| Compound | Symmetry | Case | Functional | Remark | Result | experimental value |
|---|---|---|---|---|---|---|
| Ni2In-type SrF2 | P63/mmc | at p = 6 GPa | DFT-r2SCAN | - | theoretical smallest direct gap 7.447 eV | - |
| InScO3 | R3m | - | B3LYP | - | theoretical smallest direct gap 4.124 eV | - |
| Ga2O3 | Pbca | - | GW (G₀W₀@PBE) | - | theoretical smallest direct gap 4.339 eV | Ga2O3 (β, C2/m): smallest direct gap = 4.9 eV (ARPES) |
| kesterite Cu2CdSnSe4 | I-4 | - | SCAN0 | - | theoretical smallest direct gap 1.262 eV | Cu2CdSnSe4 (I-42m): band gap = 0.96 eV |
| CdZrO3 | Pnma | - | optB88-vdW | - | theoretical smallest direct gap 2.696 eV | - |
| MgLaAlO4 | Aem2 | - | SCAN | - | theoretical smallest direct gap 3.172 eV | - |
| Ca2CdO3 | P-3m1 | - | DFT-PBEsol | - | theoretical smallest direct gap 2.671 eV | - |
| BaTi2O5 | Pnma | [010] axis strained uniaxially by +0.8% | DFT-HSE06 | - | theoretical smallest direct gap 4.650 eV | - |
| In2TeSe | Fmmm | - | SCAN+rVV10 | doubtful: the gap is so narrow that the bands may be crossed or inverted | theoretical smallest direct gap 0.074 eV | - |
| ordered PbZnS0.5Se1.5 | R3m | - | HSE12s | - | theoretical smallest direct gap 1.655 eV | - |
| Sr5Bi2OS | P4/mmm | - | DSH | - | theoretical smallest direct gap 1.521 eV | - |
| stolzite (PbWO4) | - | - | HISS | - | theoretical smallest direct gap 4.917 eV | optical gap = 4.3 eV (exciton peak from polarized reflectivity) |
| Pb2ZnGe2O7 | P-421m | at p = 9 GPa | DD-RSH-CAM | - | theoretical smallest direct gap 4.211 eV; median energy of the optical transitions 10.09 eV | - |
| Mg2AlTaO6 | R3 | cell parameters taken from Mg2ScTaO6 | HSEsol | - | theoretical smallest direct gap 5.976 eV | - |
| NaClF | I4/mmm | under biaxial strain of -1.6% in the (110) plane | DFT-HSE06 | doubtful: the cell may not be fully relaxed | theoretical smallest direct gap 3.902 eV | - |
| YZnSbO | P4/nmm | - | DFT-HSE06 | - | theoretical smallest direct gap 1.200 eV | - |